triclinic As4O7S (P-1) (P = 1.5 GPa) was studied in r2SCAN+D3(BJ), where its length of lattice vector a equals 6.639 Å, its lattice constant b equals 7.121 Å, its c-axis lattice parameter equals 7.883 Å, its density equals 4.116 g/cm^3, its mean distance to the closest neighbouring atom equals 1.752 Å and its d_min(S–first shell) equals 2.019 Å.

tetragonal Al3La2Pd4Si (P-4m2) was studied in DFT (r2SCAN) (remark: doubtful), where its density of states within about 0.2 eV of the Fermi energy equals 0.577 states/eV per atom.

Within DFT-PBEsol, tetragonal CoGa5U (P4/mmm) ((001) in-plane biaxial strain of +0.5%) is found to have a volume of 17 Å3/atom. Experiment gives unstrained CoGa5U (P4/mmm) a volume of 17.24 Å³/atom (diffraction).

cubic CoRu2Si (F-43m) was studied in DFT (LDA), where its total magnetic moment per atom equals 0.5 μB/atom.

Within TASK, triclinic CuV2O6 (copper metavanadate) (P-1) (under uniaxial strain of +2% in the [001] direction) is found to have a largest on-site spin moment of 0.652 μ_B. When unstrained CuV2O6 (triclinic, P-1) is measured, the ordered moment is 0.7 μB (for Cu, 0 K, powder neutron diffraction with NMR extrapolation).

Within hybrid DFT (HSE06), V11Ir (Immm) is found to have a calculated band-gap energy of 0.0 eV.

Within DFT (r2SCAN), tetragonal CoTi4Zr (P4/mmm) is found to have a formation energy of -0.1 eV per atom.

Within DFT (r2SCAN), monoclinic ordered RuAs1.5P0.5 (Pm) is found to have a reciprocal of the direction-averaged inverse hole effective mass of 0.273 m₀.

Within DFT (r2SCAN), monoclinic ordered Sn2ZnS1.5Se1.5 (C2/m) (P = 6 GPa) is found to have a volume of 21 Å3/atom.

CClN (I4mm) (at 4.5 GPa) was studied in HSE06+BSE, where its E_b (lowest direct exciton) equals 2.113 eV, its energy of the lowest optically active exciton equals 5.126 eV and its 589 nm refractive index with excitonic contributions included equals 1.828.

monoclinic NbPdSe6Ta (Cm) was studied in HSEsol, where its calculated band-gap energy equals 0.0 eV.

Within RS-DDH, rhombohedral Br6Li2Te (R-3) is found to have a calculated band-gap energy of 3.6 eV.

rhombohedral BiCa2O6Os (R-3) ((0001) in-plane biaxial strain of -3%) was studied in HSE12, where its total magnetic moment per atom equals 0.3 μB/atom.

tetragonal FH5Rb2Sn (I4mm) (under uniaxial strain of +2.25% in the [100] direction) was studied in DD-r2SCANH, where its calculated band-gap energy equals 4.5 eV.

Within PET-OMat-S (machine-learned potential), monoclinic Hf2MgN (C2/m) is found to have a G_VRH of 65.55 GPa, an E_VRH of 163.4 GPa, a Poisson's ratio from the Hill-averaged bulk and shear moduli of 0.247, a longitudinal sound velocity v_l (polycrystalline) of 4.527 km s⁻¹, a shear sound speed (polycrystalline) of 2.625 km s⁻¹ and an elastic-constant Debye temperature T_D of 335.7 K.

orthorhombic AlCo5NbTi (Pmm2) was studied in PBEsol+DMFT, where its calculated band-gap energy equals 0.0 eV.